First-principles data

Compound, Symmetry, Functional, Remark, Result, lab value
Ta2AlC MAX phase, #194, optB88-vdW, -, isotropic shear modulus 120 GPa; isotropic Young's modulus 299 GPa; isotropic Poisson's ratio 0.244; elastic constant C11 334 GPa; elastic constant C12 117 GPa; elastic constant C13 132 GPa, "shear modulus 121 GPa (polycrystal, experiment), Young's modulus 292 GPa (polycrystal, experiment), Poisson's ratio 0.2 (211 MAX phase)"
Li2In2GeSe6, Cc, BLYP, -, lattice constant a 13.332 Å; lattice constant b 7.812 Å; lattice constant c 13.242 Å; cell angle β 109.70 degrees, "a = 12.723, b = 7.453, c = 12.67 Å (single crystal, 296 K, single-crystal diffraction, on the paper's own axes)"
B2 YMg, -, r2SCAN+rVV10, -, lattice constant a 3.804 Å, "a = 3.79 Å (CsCl type, 298 K)"
chalcopyrite AgFeSe2, -, PBE+U, -, magnetic moment 0.78 μB per atom, -
Rb3Sb2Br9, P-3m1, optB88-vdW, -, volume 36.1 Å³ per atom, volume 37.89 Å³/atom (diffraction)
1:2 ordered perovskite Ba3MgNb2O9, -, HSE, "of the electrons alone, at long wavelengths", refractive index 2.06; birefringence 0.0286, -
BaFe12O19, P63/mmc, r2SCAN+D4, -, volume 10.7 Å³ per atom, volume 10.75 Å³/atom (diffraction)
Cs5P5Se12, #81, vdW-DF2, -, volume 36.9 Å³ per atom, "volume 33.46 Å³/atom (292 K, diffraction)"
wurtzite CdS, -, BLYP, "of the electrons alone, at long wavelengths", refractive index 2.52; birefringence 0.0152, "refractive index 2.5 (average index), size of the birefringence 0.017 (single crystal, at 1400 nm)"
CaNb2O6, #60, vdW-DF2, -, formation energy -3.25 eV per atom, "formation enthalpy -2664 kJ/mol (powder, 298.15 K)"
Cs2In2(Te4O10)(TeO3)2, #2, r2SCAN+D3, -, calculated band gap 3.55 eV, -
NiTa2O6, #136, HSE06+D3, D3 may have made this false, static dielectric constant 27.2, "static permittivity 25 (ceramic, microwave frequency)"